Ba₃Hf₂GeO₉ (P3̄m1) was studied in DFT (r2SCAN), where its ρ equals 8.04 g/cc, its decomposition energy ΔEd (compound minus competing phases) equals 31 meV atom⁻¹ and its cohesive energy of the solid equals 6.46 eV atom⁻¹. MnVS₂ (R3̄m) was studied in DFT (r2SCAN), where its maximum magnetic moment on an individual atom equals 4.28 μB, its saturation magnetization equals 0.00 T and its energy gain of the FM state over the most stable alternative spin configuration equals -109 meV per magnetic atom. Si₂As₂Te (Imm2) was studied in DFT (r2SCAN), where its ρ equals 4.41 g/cc, its decomposition energy ΔEd (compound minus competing phases) equals 72 meV atom⁻¹ and its cohesive energy of the solid equals 3.51 eV atom⁻¹. FeF4 (P21/c) was studied in hybrid DFT (HSE06), where its E_form equals -2.08 eV atom⁻¹. Within DFT (r2SCAN), Re₂Pt (Pnma) is found to have an E_form of -0.17 eV atom⁻¹. Within DFT (r2SCAN), AgBa₂InO₄ (P4/mmm) is found to have a net spin moment of 0.00 μB/atom. Within r2SCAN+rVV10, CaO (Pm3̄m) is found to have an average volume per atom of 12.1 Å³/atom. When CaO (Fm-3m) is measured, the volume is 13.94 Å³/atom (298 K, diffraction). double perovskite Ca₂AlNbO₆ was studied in hybrid DFT (HSE06), where its calculated min. direct gap equals 5.17 eV. ThRu3Si2 (P6/mmm) (compare: mixture) was studied in DFT (PBEsol), where its PBEsol band gap equals 0.00 eV. Within DFT (r2SCAN), Ni₃S₂ (Im3̄m) (treated as non-magnetic) is found to have an E_form of -0.13 eV atom⁻¹. In experiments on Ni3S2 (R32), the formation enthalpy is -216 kJ/mol (give or take 0.017, at 298 K, by oxide-melt solution calorimetry). Within r2SCAN+rVV10, Rb2HgNiCl6 (R-3m) is found to have an E_form of -1.52 eV atom⁻¹. Within DD-r2SCANH with spin-orbit coupling, Ag₂CuPS₄ (Pmn2₁) is found to have a calculated energy band gap of 2.37 eV. cubic perovskite LiEuH₃ was studied in r2SCAN+rVV10, where its average volume per atom equals 10.2 Å³/atom. When it is measured, the volume is 10.87 Å³/atom (diffraction). AlSiTe₃ (R3̄) was studied in r2SCAN+rVV10, where its E_form equals -0.33 eV atom⁻¹. Within DFT (r2SCAN), MgIr2O6 (P42/mnm) is found to have a ρ of 8.84 g/cc, a decomposition energy ΔEd (compound minus competing phases) of -52 meV atom⁻¹, a cohesive energy of the solid of 5.02 eV atom⁻¹ and a D(EF) of 0.22 per eV per atom. BaLuO₂Cl (Cmcm) was studied in hybrid DFT (HSE06), where its average volume per atom equals 19.9 Å³/atom. Within HSEsol, defect chalcopyrite CdAl2Te4 (I-4) is found to have an average volume per atom of 31.8 Å³/atom. AgCuF4 (P21/c) was studied in DFT (r2SCAN), where its ρ equals 5.52 g/cc, its decomposition energy ΔEd (compound minus competing phases) equals 15 meV atom⁻¹ and its cohesive energy of the solid equals 3.29 eV atom⁻¹. Within HSEsol, Ra₂SnBr₃Cl₃ (Pnma) is found to have an average volume per atom of 31.1 Å³/atom. Within r2SCANh, NaZnN (Pmn21) is found to have an average volume per atom of 14.0 Å³/atom. Ag₃TaS₄ (P4̄3n) was studied in hybrid DFT (HSE06), where its calculated min. direct gap equals 1.60 eV. CoFeAlO₄ (Imma) was studied in r2SCAN+U, where its net spin moment equals 0.29 μB/atom. Experiment gives CoFeAlO4 (spinel, Fd-3m) a saturation moment per atom of 0.133 μB (0 K). Within DFT (r2SCAN), K3LiIrO4 (C2/m) is found to have a maximum magnetic moment on an individual atom of 1.12 μB, a saturation magnetization of 0.00 T and an energy gain of the FM state over the most stable alternative spin configuration of -4 meV per magnetic atom. La₄Y₇Mg₇Zn₂ (P4mm) (treated as non-magnetic) was studied in DFT (r2SCAN), where its average volume per atom equals 28.4 Å³/atom. Fe3CuN (Pm-3m) was studied in DFT (PBE), where its average volume per atom equals 10.8 Å³/atom. Cs₃FeS₃ (R3m) was studied in DFT (r2SCAN), where its maximum magnetic moment on an individual atom equals 3.52 μB, its saturation magnetization equals 0.00 T and its energy gain of the FM state over the most stable alternative spin configuration equals -11 meV per magnetic atom. RbFe(O2)(S2O6) (P2/m) was studied in r2SCAN+U, where its maximum magnetic moment on an individual atom equals 3.41 μB, its saturation magnetization equals 0.00 T and its energy gain of the FM state over the most stable alternative spin configuration equals -4 meV per magnetic atom. α-ScO(OH) (Pnma) was studied in r2SCAN+rVV10, where its E_form equals -2.86 eV atom⁻¹. Measurements on ScO(OH) (orthorhombic) find a formation enthalpy of -1093.3 kJ/mol (298 K). La₂Ti₃O₉ (P4/mmm) was studied in r2SCAN+U, where its average volume per atom equals 12.7 Å³/atom. ScU₃O₆(OH)₆ (R3̄) was studied in r2SCAN+U, where its ρ equals 5.97 g/cc. Within DFT (PBE), NbFeB (P6̄2m) is found to have an E_form of -0.58 eV atom⁻¹. Within DFT (PBEsol), Li4Sn (R-3m) is found to have an E_form of -0.36 eV atom⁻¹.